Computed values

lead tetragermanate (PbGe4O9) (space group P-6c2)
functional: MACE-MPA-0 (machine-learned potential)
volume per atom: 14.3 Å3/atom
expt.: PbGe4O9 (C2): volume = 12.59 Å³/atom (diffraction)

Cs2 Se4 Sn1 Zn1 (space group I-42m)
functional: r²SCAN+D3(BJ)+SOC
volume per atom: 31.8 Å3/atom

SiGeO4 (space group I-4)
functional: rigid-ion Morse (force field)
remark: doubtful
volume per atom: 18.9 Å3/atom

As2 Ba1 Se6 Te2 (space group P-1)
functional: DFT (r2SCAN)
volume per atom: 31.8 Å3/atom

SnGe3Se2Te2 (space group Cm)
functional: PET-OMat-S (machine-learned potential)
volume per atom: 27.4 Å3/atom

Cr1 Ge2 (space group Pnma)
functional: PET-OMat-S (machine-learned potential)
volume per atom: 14.5 Å3/atom

Na3LiS4 (space group C222)
functional: optB88-vdW
volume per atom: 26.8 Å3/atom

Mg2MnCdS2Te2 (space group Cm)
functional: hybrid DFT (HSE06)
volume per atom: 28.1 Å3/atom

Hf4Fe4Ir2Rh2AlIn3 (space group Fmm2)
functional: PET-OMat-S (machine-learned potential)
volume per atom: 15.8 Å3/atom

Ir3 S1 Se1 Te4 (space group Cm)
functional: DFT (r2SCAN)
volume per atom: 22.1 Å3/atom

chalcopyrite CuGaS2 (space group I-42d)
functional: DFT (PBEsol)
volume per atom: 18.3 Å3/atom
expt.: volume = 18.72 Å³/atom (diffraction)

HfAuIn (space group P-6m2)
functional: DFT (r2SCAN)
volume per atom: 19.9 Å3/atom

ordered Cu2MgSi0.5Ge0.5Se4 (space group Amm2)
functional: DFT (PBEsol)
volume per atom: 22.0 Å3/atom

I2 P1 Sb1 Sr4 (space group P2/m)
functional: PET-MAD-S 1.6 (machine-learned potential)
volume per atom: 37.3 Å3/atom

lead zirconate (PbZrO3) (space group R3c)
functional: hybrid DFT (HSE06)
volume per atom: 14.6 Å3/atom
expt.: PbZrO3 (Pbam): volume = 14.25 Å³/atom (300 K, diffraction)

fergusonite gadolinium niobate
functional: DFT (PBEsol)
volume per atom: 12.4 Å3/atom

Au1 Zn1 (space group P213)
functional: DFT (r2SCAN)
volume per atom: 15.9 Å3/atom
expt.: Au1 Zn1 (Pm-3m): volume = 15.58 Å³/atom (diffraction)

Ag3 As1 Ca3 P2 (space group P-6)
functional: DFT (LDA)
volume per atom: 19.1 Å3/atom

As1 Bi1 Ru3 Ti2 (space group Cm)
functional: DFT (PBEsol)
volume per atom: 16.2 Å3/atom

Al3 Nb1 Pt3 Ti1 (space group Pmm2)
functional: BEEF-vdW
volume per atom: 15.8 Å3/atom

Ba1 N2 Zr1 (space group P4/nmm)
functional: DFT (PBEsol)
volume per atom: 17.8 Å3/atom

Ca1 O6 Pd1 Se1 (space group P312)
functional: DFT (PBEsol)
volume per atom: 12.0 Å3/atom

Ti3Ru4Al (space group Fmmm)
functional: DFT (r2SCAN)
volume per atom: 14.1 Å3/atom

HfMnAu4 (space group P4/mmm)
functional: DFT (PBEsol)
volume per atom: 17.1 Å3/atom

ordered TaPtSi0.75Ge0.25 (space group Pm)
functional: DFT (PBEsol)
volume per atom: 15.1 Å3/atom

RhCo5Ni (space group Cm)
functional: DFT (PBEsol)
volume per atom: 11.0 Å3/atom

ordered SrZn2Sn0.5Si1.5 (space group P-4m2)
functional: DFT (PBEsol)
volume per atom: 19.9 Å3/atom

Mo1 Re1 Se6 Ta1 (space group Cm)
functional: optB88-vdW
volume per atom: 21.7 Å3/atom

Ag1 Ca2 N1 (space group Cmcm)
functional: r²SCAN+D3(BJ)
volume per atom: 19.7 Å3/atom

Al1 Lu1 Se1 Te3 Zn1 (space group P1)
functional: DFT (r2SCAN)
volume per atom: 32.5 Å3/atom

Be4ZnCd3S2Te6 (space group Fmm2)
functional: hybrid DFT (HSE06)
volume per atom: 25.2 Å3/atom

Al1 Ca1 Ir2 Nb1 (space group F222)
functional: DFT (r2SCAN)
volume per atom: 19.3 Å3/atom